Calculated properties

Ba₂Cu₂PSb (P6̄m2, No. 187)
functional: PET-OMAD-S (machine-learned potential)
elastic stiffness coefficient c44: 30.21 GPa

Ga2Al3N2As3 (R3m)
functional: PET-MAD-S 1.6 (machine-learned potential)
elastic stiffness coefficient c44: 46.60 GPa

WMoN₂ (P3m1, No. 156), P3m1 order with 6% unlike pairs
functional: PET-OMat-S (machine-learned potential)
elastic stiffness coefficient c44: 206.4 GPa
highest phonon frequency at q = 0 for the cell used in the calculation: 616.1 1/cm
relative energy vs. the P3m1 ordering with 12% heteroatomic pairs: 3.058 meV per atom

AgCuSn (I4/mmm, No. 139)
functional: PET-OMAD-S (machine-learned potential)
elastic stiffness coefficient c44: 0.58 GPa

Ge₅SnN₈ (I4̄, No. 82)
functional: PET-MAD-S 1.6 (machine-learned potential)
elastic stiffness coefficient c44: 137.7 GPa
Poisson's ratio ν_H in the Hill approximation: 0.285
Vickers hardness (empirical model): 14.18 GPa
longitudinal wave speed c_L in a polycrystal: 7.258 km/s
isotropic aggregate V_S: 3.979 km/s
θ_D from elastic constants: 578.9 K

PbSi₅C₃Ge₃ (P3m1, No. 156)
functional: SevenNet-0 (machine-learned potential)
remark: doubtful: it relaxed to a cell whose proportions differ from the given one's by over 8%
elastic stiffness coefficient c44: 29.55 GPa

MgZnSn₂O₆ (R3, No. 146)
functional: rigid-ion Morse (force field)
elastic stiffness coefficient c44: 47.19 GPa

TaW4CN4 (P-6m2)
functional: PET-OMAD-S (machine-learned potential)
elastic stiffness coefficient c44: 139.9 GPa

Sn2Ge7C3 (P3m1)
functional: MACE-MPA-0 (machine-learned potential)
elastic stiffness coefficient c44: 11.32 GPa
Poisson's ratio ν_H in the Hill approximation: 0.368
longitudinal wave speed c_L in a polycrystal: 3.672 km/s
isotropic aggregate V_S: 1.677 km/s
θ_D from elastic constants: 209.9 K

Cd₂HgSe₃ (P3m1, No. 156)
functional: LDA
remark: doubtful
elastic stiffness coefficient c44: 12.62 GPa
Poisson's ratio ν_H in the Hill approximation: 0.382
longitudinal wave speed c_L in a polycrystal: 3.384 km/s
isotropic aggregate V_S: 1.479 km/s
θ_D from elastic constants: 164.2 K

HgZn₅S₃Se₃ (P3m1, No. 156)
functional: MACE-MPA-0 (machine-learned potential)
elastic stiffness coefficient c44: 22.35 GPa
Poisson's ratio ν_H in the Hill approximation: 0.307
longitudinal wave speed c_L in a polycrystal: 4.235 km/s
isotropic aggregate V_S: 2.233 km/s
θ_D from elastic constants: 261.1 K

MgZr₃ (Pm3̄m, No. 221)
functional: PBE
elastic stiffness coefficient c44: 50.44 GPa
Poisson's ratio ν_H in the Hill approximation: 0.285
longitudinal wave speed c_L in a polycrystal: 4.972 km/s
isotropic aggregate V_S: 2.727 km/s
θ_D from elastic constants: 319.3 K

Hg₄SSeTe₂ (P3m1, No. 156)
functional: Stillinger-Weber (force field)
elastic stiffness coefficient c44: 15.25 GPa
Poisson's ratio ν_H in the Hill approximation: 0.350
longitudinal wave speed c_L in a polycrystal: 2.947 km/s
isotropic aggregate V_S: 1.416 km/s
θ_D from elastic constants: 152.7 K

ZrMnAuIn (P4mm)
functional: PET-OMat-S (machine-learned potential)
elastic stiffness coefficient c44: 34.91 GPa
Poisson's ratio ν_H in the Hill approximation: 0.406

GePb₂ (P3̄m1, No. 164)
functional: PET-OMat-S (machine-learned potential)
elastic stiffness coefficient c44: 12.05 GPa

YAlN2 (P-4m2)
functional: MACE-MPA-0+D3(BJ) (machine-learned potential)
elastic stiffness coefficient c44: 21.79 GPa
Poisson's ratio ν_H in the Hill approximation: 0.409
longitudinal wave speed c_L in a polycrystal: 6.245 km/s
isotropic aggregate V_S: 2.446 km/s
θ_D from elastic constants: 343.4 K

Zn₆As₃P (R3̄m, No. 166)
functional: PET-MAD-S 1.6 (machine-learned potential)
elastic stiffness coefficient c44: 28.93 GPa

PbHgSe2 (P3m1)
functional: PET-OMat-S+D3(BJ) (machine-learned potential)
elastic stiffness coefficient c44: 4.74 GPa
Poisson's ratio ν_H in the Hill approximation: 0.383

HgZnSTe (R3m, No. 160)
functional: Stillinger-Weber (force field)
elastic stiffness coefficient c44: 21.02 GPa

In₃GaN₄ (R3m, No. 160)
functional: GFN1-xTB (tight binding)
elastic stiffness coefficient c44: 31.84 GPa
Poisson's ratio ν_H in the Hill approximation: 0.316
Vickers hardness (empirical model): 5.114 GPa
longitudinal wave speed c_L in a polycrystal: 4.557 km/s
isotropic aggregate V_S: 2.364 km/s
θ_D from elastic constants: 311.9 K

CdHgMn₂S₄ (P3m1, No. 156)
functional: PET-OMat-S (machine-learned potential)
remark: not the ground state
elastic stiffness coefficient c44: 14.64 GPa

Cs₄PtNiH₄ (P4/mmm, No. 123)
functional: MACE-MPA-0 (machine-learned potential)
elastic stiffness coefficient c44: 4.03 GPa
Poisson's ratio ν_H in the Hill approximation: 0.270
longitudinal wave speed c_L in a polycrystal: 2.064 km/s
isotropic aggregate V_S: 1.159 km/s
θ_D from elastic constants: 127.2 K

Au
functional: PBEsol
elastic stiffness coefficient c44: 35.77 GPa
Poisson's ratio ν_H in the Hill approximation: 0.435
longitudinal wave speed c_L in a polycrystal: 3.296 km/s
isotropic aggregate V_S: 1.119 km/s
θ_D from elastic constants: 147.4 K
measured: C44 42 GPa (fcc, 298 K), Poisson's ratio 0.42, longitudinal speed of sound 3240 m/s (293 K, hard drawn), transverse speed of sound 1200 m/s (293 K, hard drawn), Debye temperature 165 K (low-temperature value)

Cd₂GeSiO₆ (R3, No. 146)
functional: MACE-MPA-0 (machine-learned potential)
elastic stiffness coefficient c44: 28.56 GPa
Poisson's ratio ν_H in the Hill approximation: 0.340
longitudinal wave speed c_L in a polycrystal: 6.016 km/s
isotropic aggregate V_S: 2.964 km/s
θ_D from elastic constants: 442.0 K

KLaSn₂O₆ (P4/mmm, No. 123)
functional: SevenNet-0+D3(BJ) (machine-learned potential)
elastic stiffness coefficient c44: 67.41 GPa
Poisson's ratio ν_H in the Hill approximation: 0.275
longitudinal wave speed c_L in a polycrystal: 6.229 km/s
isotropic aggregate V_S: 3.470 km/s
θ_D from elastic constants: 482.2 K

Cd₃Mg₅S₈ (P3m1, No. 156)
functional: PET-MAD-S 1.6 (machine-learned potential)
elastic stiffness coefficient c44: 16.03 GPa

LiBiO₃ (R3̄c, No. 167)
functional: SevenNet-0 (machine-learned potential)
elastic stiffness coefficient c44: 59.03 GPa

InGaN₂ (P3m1, No. 156)
functional: MACE-MPA-0 (machine-learned potential)
elastic stiffness coefficient c44: 51.86 GPa
Poisson's ratio ν_H in the Hill approximation: 0.275
Vickers hardness (empirical model): 9.369 GPa
longitudinal wave speed c_L in a polycrystal: 5.595 km/s
isotropic aggregate V_S: 3.118 km/s
θ_D from elastic constants: 430.7 K

Ca₂CdZnS₄ (P4/mmm, No. 123)
functional: SevenNet-l3i5 (machine-learned potential)
elastic stiffness coefficient c44: 26.50 GPa
Poisson's ratio ν_H in the Hill approximation: 0.279
longitudinal wave speed c_L in a polycrystal: 5.304 km/s
isotropic aggregate V_S: 2.938 km/s
θ_D from elastic constants: 351.2 K

MgZn₂S₃ (P3m1, No. 156)
functional: SevenNet-l3i5 (machine-learned potential)
elastic stiffness coefficient c44: 20.83 GPa
Poisson's ratio ν_H in the Hill approximation: 0.329
longitudinal wave speed c_L in a polycrystal: 5.460 km/s
isotropic aggregate V_S: 2.756 km/s
θ_D from elastic constants: 332.6 K

TaW2N3 (P-6m2)
functional: PET-OMAD-S (machine-learned potential)
elastic stiffness coefficient c44: 116.6 GPa

Hg₄ZnSe₅ (R3m, No. 160)
functional: PET-MAD-S 1.6 (machine-learned potential)
elastic stiffness coefficient c44: 13.88 GPa
Poisson's ratio ν_H in the Hill approximation: 0.358
longitudinal wave speed c_L in a polycrystal: 3.037 km/s
isotropic aggregate V_S: 1.428 km/s
θ_D from elastic constants: 157.0 K